Simulation summary

Compound  Symmetry  System  Theory  Remark  Result  experimental value
cuprous oxide (Cu2O)  Pn-3m, cubic  under 12 GPa  PBEsol  without LO-TO splitting  ω_max(Γ) 741 cm⁻¹  Cu2O (cuprite, Pn-3m) at ambient pressure: highest zone-centre phonon 605 cm⁻¹ (single crystal, infrared reflectance with Kramers-Kronig transformation)
wurtzite mercury telluride  -  in the CdTe lattice  PET-OMAD-S (machine-learned potential)  -  Hill-averaged shear modulus G_H 10.36 GPa; Young's modulus E in the Hill approximation 28.68 GPa; C11 55.84 GPa; C12 38.97 GPa; C13 28.68 GPa; C33 67.25 GPa  unstrained HgTe (F-43m): shear modulus 14.7 GPa, Young's modulus 39.4 GPa (290 K, Hill average from single-crystal stiffnesses)